Calculated properties

Calculations on BaSrTi2Se6 (P4/mmm, #123) with GGA-PBE yield a ΔHf of -1.4 eV/atom.

Calculations on Ga4S3Se3 (P2/m, #10) with DFT-LDA yield a ΔHf of -0.6 eV/atom.

Calculations on Cd2HgZnSe4 (Cm, #8) with PET-OMat-S (machine-learned potential) yield a ΔHf of -0.4 eV/atom.

With r²SCAN+D3(BJ), we obtain for RbAg3O2 (P-3m1) (remark: doubtful: it includes the strain energy of another functional's geometry) a ΔHf of -0.4 eV/atom.

With vdW-DF-cx, we obtain for GeC (germanium carbide) (Imm2, #44) (remark: doubtful: it includes the strain energy of another functional's geometry) a ΔHf of 0.8 eV/atom.

With optB88-vdW, we obtain for CrAu7 (Fm-3m, #225) (remark: doubtful: it includes the strain energy of another functional's geometry) a ΔHf of 0.1 eV/atom.

Calculations on Hf2MoCN2 (P-3m1) with GGA-PBEsol (remark: doubtful: it includes the strain energy of another functional's geometry) yield a ΔHf of -1.1 eV/atom.

Calculations on SrBa2F6 (P-3m1, #164) with r²SCAN yield a ΔHf of -4.2 eV/atom.

Calculations on SnGeS4 (P-421m, #113) with MACE-MPA-0+D3(BJ) (machine-learned potential) yield a ΔHf of -0.2 eV/atom.

Calculations on Cd7ZnS4Te4 (R3m) with PET-OMat-S (machine-learned potential) yield a ΔHf of -0.5 eV/atom.

Calculations on Sr2TiRuO6 (I4/m, #87) with r²SCAN (remark: doubtful: it includes the strain energy of another functional's geometry) yield a ΔHf of -2.8 eV/atom.

Calculations on BiTaC2 (P63mc, #186) with PET-OMAD-S+D3(BJ) (machine-learned potential) (remark: doubtful: it relaxed to a cell whose proportions differ from the given one's by over 8%) yield a ΔHf of 0.8 eV/atom.

Calculations on Cs2KFe2O4 (Cc) with PBE+U yield a ΔHf of -1.5 eV/atom.

Calculations on In2GaP2As (Imm2) with SevenNet-0 (machine-learned potential) yield a ΔHf of -0.3 eV/atom.

With PBE+U, we obtain for Li3BiFe2O6 (C2/m, #12) a ΔHf of -1.8 eV/atom.

With GGA-PBE, we obtain for SnCdZn2O4 (P3m1, #156) a ΔHf of -1.1 eV/atom.

With GGA-PBE, we obtain for Hg5SSe2Te2 (R3m, #160) (remark: doubtful: it includes the strain energy of another functional's geometry) a ΔHf of -0.1 eV/atom.

With GGA-PBE, we obtain for Re3MoO12 (P4/mmm, #123) (remark: doubtful) a ΔHf of -1.7 eV/atom.

Calculations on MnP-type PtGe (Pnma) with vdW-DF-cx yield a ΔHf of -0.4 eV/atom. In experiments on it, the formation enthalpy is -90.79 kJ/mol (direct synthesis calorimetry).

Calculations on MgSnO2 (P4mm, #99) with DFT-LDA (remark: doubtful: it includes the strain energy of another functional's geometry) yield a ΔHf of -1.8 eV/atom.

With GGA-PBE, we obtain for KScAu2Al2 (Cm) a ΔHf of -0.3 eV/atom.

With GGA-PBEsol, we obtain for Zr3Ag3Au2 (Pmm2, #25) a ΔHf of -0.2 eV/atom.

Calculations on TaNb2P3 (Immm, #71) with revPBE (remark: doubtful: it includes the strain energy of another functional's geometry) yield a ΔHf of -0.6 eV/atom.

With SCAN, we obtain for Ba2Nb2O7 (Cmc21, #36) (remark: doubtful: it includes the strain energy of another functional's geometry) a ΔHf of -3.3 eV/atom.